r2SCAN+rVV10 gives MnPdNiGa (100) (I-4m2) (5.7 Å film) a magnetization M of 1.17 μB per atom.

GGA-PBEsol predicts that Ti6MnP2 (10-10) (P-62m) (11.7 Å film) has a density of electronic states g(E) within roughly 0.2 eV on either side of the Fermi level of 0.989 states/eV per atom, a spin polarisation of the electronic states near the Fermi level of 16.20 % and a maximum atom-resolved spin moment of 0.410 μB.

r²SCAN predicts that RhPt8Pd2 (100) (C2/m) (20.3 Å film) has a density of electronic states g(E) within roughly 0.2 eV on either side of the Fermi level of 1.708 states/eV per atom.

r²SCAN predicts that ZrCuGeAs (P4/nmm) has a unit-cell edge length a of 3.716 Å and a c-axis length of 9.645 Å. Experiment gives it a = 3.716, c = 9.564 Å (single crystal, single-crystal X-ray diffraction).